Calculated properties

dyscrasite (Ag3Sb) in Pmm2, orthorhombic, +1.6% uniaxial strain parallel to [100] by DFT-PBE => mean density of states in a window of roughly ±0.2 eV centred on E_F 0.292 states/eV per atom, average Fermi velocity 8.875 10⁵ m/s
Ga3As2Bi in I-4m2, tetragonal by DFT-r2SCAN (remark: without LO-TO splitting) => maximum zone-center phonon frequency (no LO-TO splitting) 245 cm^-1
tetragonal perovskite barium titanate, at 8 gigapascals by SCAN => calculated minimum vertical band gap 2.491 eV [expt.: BaTiO3 (P4mm) at ambient pressure: smallest direct gap 3.05 eV (298 K, optical absorption)]
ordered AlTe0.5Se0.5 in R3m, rhombohedral by PET-OMat-S+D3(BJ) (machine-learned potential) (remark: without LO-TO splitting) => maximum zone-center phonon frequency (no LO-TO splitting) 443 cm^-1
ordered Ga1.5Al1.5N2As in Pmm2, orthorhombic by DFT-PBEsol => mean density of states in a window of roughly ±0.4 eV centred on E_F 0.144 states/eV per atom
ordered InTe0.5Se0.5 in Cm, monoclinic by optB88-vdW => heat of formation -0.43 eV per atom
10H-ZnS in P63mc, -3% biaxial strain in the (10-10) plane by Stillinger-Weber (force field) => E(ε) − E(0) 14.28 meV/atom, average of the two in-plane principal stresses (tension taken as positive) -4.448 GPa
SnTa3CGe3 in Cm, monoclinic by DFT-PBE => heat of formation 0.04 eV per atom
InGaAlP3 in Cm, monoclinic by DFT (LDA) => harmonic average of the effective mass of holes over crystal directions 0.239 m_0
InAl2N3 in Cm, monoclinic, (010) in-plane biaxial strain of +3% by DFT-PBEsol => unit-cell parameter a 17.44 Å, unit cell dimension b 3.175 Å, c lattice constant 5.436 Å, density 4.653 g/cm³, average nearest-neighbour interatomic distance 1.952 Å, minimum distance from N to its nearest neighbors 1.871 Å
ordered Sn0.25Si0.25Ge0.5 in Pmm2, orthorhombic by r2SCAN0 (remark: doubtful: the step to a band edge, which was taken from another method's bands, may not hold here) => calculated minimum vertical band gap 1.407 eV
SnSi5C4Ge2 in P3m1, +2.4% uniaxial strain along [1-100] by DFT-PBE => mean strain normal to the load axis -0.494 %
PbHgSSe in P4/mmm, tetragonal by rev-vdW-DF2 => mean density of states in a window of roughly ±0.2 eV centred on E_F 0.304 states/eV per atom, average Fermi velocity 5.760 10⁵ m/s
ordered GeS0.5Te0.5 in Cm, monoclinic, (001) in-plane biaxial strain of +2% by DFT-PBE => harmonic average of the effective mass of holes over crystal directions 0.303 m_0, E(ε) − E(0) 3.319 meV/atom, average of the two in-plane principal stresses (tension taken as positive) 1.013 GPa
HfSiC2 in R3m, rhombohedral by DFT-PBEsol => lowest Γ-point phonon frequency excluding acoustic modes (imaginary reported as negative) 124.8 cm^-1
WMoN2 in P-3m1, +0.5% uniaxial strain along [0001] by DFT-PBEsol => calculated electronic band gap 0.00 eV
ordered Sr0.5Ca0.5SnO3 in P4/mmm, tetragonal by DFT-PBE => heat of formation -2.15 eV per atom
rhodium(III) oxide in R-3c, rhombohedral, (10-10) in-plane biaxial strain of +0.5% by MACE-MPA-0+D3(BJ) (machine-learned potential) => E(ε) − E(0) 0.501 meV/atom, average of the two in-plane principal stresses (tension taken as positive) 1.476 GPa
WCu in R-3m, rhombohedral by DFT-PBEsol => mean density of states in a window of roughly ±0.2 eV centred on E_F 0.615 states/eV per atom, average Fermi velocity 5.746 10⁵ m/s
CaZn2N2 in P-3m1, trigonal, same cell size and shape as SrZn2N2 by DFT (LDA) => calculated minimum vertical band gap 0.252 eV [expt.: unstrained CaZn2N2 (trigonal, isostructural to CaMg2N2, P-3m1): band gap 1.92 eV (ceramic, 300 K, photoluminescence)]
3R-WS2 in R3m, at 3 GPa by GW (G0W0@PBE) => calculated minimum vertical band gap 2.472 eV [expt.: WS2 (3R, R3m) at ambient pressure: smallest direct gap 2.06 eV (77 K, A exciton transition energy, exciton binding not added)]
Mg5HgSe2Te4 in P3m1 by MS2 => harmonic average of the effective mass of holes over crystal directions 0.275 m_0
bismuth oxyselenide in I4/mmm, tetragonal, -1.6% uniaxial strain parallel to [001] by DFT-PBEsol => calculated electronic band gap 0.38 eV
germanium monosulfide, isolated sheet by DFT-r2SCAN => calculated minimum vertical band gap 1.688 eV
Cr4AlPbC2 in P-6m2, hexagonal, same cell size and shape as Cr4AlGeC2 by DFT-PBEsol => average nearest-neighbour interatomic distance 2.105 Å, ⟨d_NN⟩ (Pb site, 12-fold coordination) 2.801 Å
IrCuAl in C2/m, monoclinic, at 2 gigapascals by DFT-PBE => mean density of states in a window of roughly ±0.2 eV centred on E_F 0.526 states/eV per atom
In4Ga2Se5S, isolated sheet, biaxially strained in plane by +0.75% by PBE0@PBE => calculated electronic band gap 3.04 eV
MgCdW2O6 in Pmn21, -1.2% biaxial strain in the (010) plane by DFT-PBEsol => mean atomic volume 10.7 Å3/atom
ordered Cs0.5Li0.5Cl0.5I0.5 in R3m, rhombohedral by PET-OMAD-S (machine-learned potential) (remark: without LO-TO splitting) => maximum zone-center phonon frequency (no LO-TO splitting) 245 cm^-1
ordered Si0.5Ge0.25Sn0.25 in P-4m2, tetragonal, (001) in-plane biaxial strain of +2% by GFN1-xTB (tight binding) => mean atomic volume 25.3 Å3/atom
lead(II) oxide, isolated sheet by DFT-PBE => heat of formation -1.12 eV per atom
ordered Sc0.6Ga0.4N in I4/mmm, tetragonal by PET-MAD-S 1.6 (machine-learned potential) => mean atomic volume 10.7 Å3/atom